ZrSe2 (P-3m1), +2% uniaxial strain along [1-100] by LDA (remark: without LO-TO splitting) → ω_max(Γ) 246 cm-1
Al2 As1 P1 (R3m) by PBE (remark: without LO-TO splitting) → ω_max(Γ) 408 cm-1
SiSe2 (I-42d) by LDA (remark: without LO-TO splitting) → ω_max(Γ) 447 cm-1; vs experimental value: SiSe2 (bulk chain structure of edge-sharing tetrahedra, Ibam): highest zone-centre phonon 515 cm⁻¹ (Raman)
As1 Br1 Cu1 Ga1 (I2₁2₁2₁) by MACE-MPA-0 (machine-learned potential) (remark: without LO-TO splitting) → ω_max(Γ) 248 cm-1
In1 N6 Y5 (C2/m) by PET-MAD-S 1.6 (machine-learned potential) (remark: without LO-TO splitting) → ω_max(Γ) 554 cm-1
theta-CuGa2 (P4/mmm) by MACE-MPA-0 (machine-learned potential) (remark: without LO-TO splitting) → ω_max(Γ) 198 cm-1
Hf1 S1 Se1 (P3m1), strained +4.5% in shear between [0001] and [11̄00] by PBE+D3(BJ) (remark: without LO-TO splitting) → ω_max(Γ) 304 cm-1
Cd1 Ge1 Mg1 O6 Zr1 (R3) by SevenNet-0 (machine-learned potential) (remark: without LO-TO splitting) → ω_max(Γ) 702 cm-1
RbAgI2 (P-3m1) by WC (remark: without LO-TO splitting) → ω_max(Γ) 100 cm-1
C2 Ga2 In1 (I4/mmm) by MACE-MPA-0 (machine-learned potential) (remark: without LO-TO splitting) → ω_max(Γ) 397 cm-1
GaP (gallium(III) phosphide) by PBE+D3(BJ) (remark: without LO-TO splitting) → ω_max(Γ) 357 cm-1; vs experimental value: highest zone-centre phonon 367.3 cm⁻¹ (zinc blende, 300 K, Raman scattering)
Mg1 Ni1 O4 Pd2 (C2/m) by PET-OMat-S (machine-learned potential) (remark: without LO-TO splitting) → ω_max(Γ) 613 cm-1
WMoO6 (Amm2), -1.5% uniaxial strain along [010] by PBE (remark: without LO-TO splitting) → ω_max(Γ) 943 cm-1
gamma-titanium aluminide, biaxially strained by +1.2% in the (100) plane by MACE-MPA-0 (machine-learned potential) (remark: without LO-TO splitting) → ω_max(Γ) 257 cm-1
RbK2Mn2F7 (I4/mmm), +0.5% biaxial strain in the (001) plane by MACE-MPA-0 (machine-learned potential) (remark: not the ground state; without LO-TO splitting) → ω_max(Γ) 368 cm-1
rock-salt lead(II) telluride (Fm3̄m) by PBEsol (remark: without LO-TO splitting) → ω_max(Γ) 46 cm-1; vs experimental value: highest zone-centre phonon 25.81 cm⁻¹ (rocksalt, single crystal, 100 K, inelastic neutron scattering)